DFT results

When Hf3Zr3As3P2N (Cm) is calculated with optB86b-vdW (remark: doubtful: it includes the strain energy of another functional's geometry), the excess enthalpy over a mechanical mixture of R3m HfZrAsP and R3m HfZrAsN is 42.94 meV per atom.
When Ti4Pt3NiGe4 (R3m) is calculated with PET-OMat-S (machine-learned potential), the E_f is -0.81 eV/atom.
We ran HSE06 on In4Al3As2Sb5 (R3m) (uniaxial ε_[0001] = +3%, ε⊥ = 0) and found that its calculated band-gap energy is 0.00 eV.
When In4N2PSb (P3m1) is calculated with HSEsol, the V/N is 21.3 Å^3/atom.
We ran HSE06 on Fe6SiGe2 (P-62m) (remark: doubtful: the run may have ended in a false, metastable or unconverged electronic or spin state) and found that its softest optical mode frequency at q = 0 (negative if unstable) is -426.6 cm⁻¹.
When Ni3Sn4 (C2/m) ([010], [100] shear strain component = +3.6%) is calculated with HSE06 (remark: without LO-TO splitting), the maximum zone-center phonon frequency (no LO-TO splitting) is 244 cm⁻¹.
When CdAt2 (R-3m) (pressurized to 0.5 GPa) is calculated with HSE06+D3 (remark: without LO-TO splitting), the maximum zone-center phonon frequency (no LO-TO splitting) is 123 cm⁻¹.
We ran HSE06 on ilmenite-type CaSnO3 (uniaxial strain ∥ [11-20]: -2%) and found that its softest optical mode frequency at q = 0 (negative if unstable) is 158.4 cm⁻¹.
We ran PBEsol on Mg2GeO4 (Fd-3m) (uniaxial strain ∥ [001]: +1.5%) and found that its softest optical mode frequency at q = 0 (negative if unstable) is 198.7 cm⁻¹.
We ran PET-OMat-S (machine-learned potential) on Zr2InN MAX phase ((0001) in-plane biaxial strain of +1.5%) and found that its V/N is 18.0 Å^3/atom.
In the lab, As2Te3 (C2/m) shows a volume of 28.35 Å³/atom (300 K, diffraction). When α-As2Te3 (C2/m) is calculated with r2SCAN+D3(BJ)+SOC, the V/N is 29.1 Å^3/atom.
We ran r2SCAN+D4 on Rb2Na2ThO4 (C2/m) and found that its average electron effective mass is 0.56 m_0.
When Zn2Ge (Fm-3m) is calculated with PBEsol, the E_f is 0.09 eV/atom.
We ran r2SCAN on GaAlNAs (P3m1) (pressurized to 6 GPa) and found that its dilatation ΔV/V is -5.242 %.
We ran HSE06 on Y4Se3STe2 (C2) and found that its V/N is 31.6 Å^3/atom.
Experimentally, GaAl3N4 (alloy, P63mc) has a band gap of 5.2 eV (film, doped, 295 K, photoluminescence). When GaAl3N4 (R-3m) is calculated with HSE06, the calculated smallest valence-to-conduction band gap at the same k-point is 5.361 eV.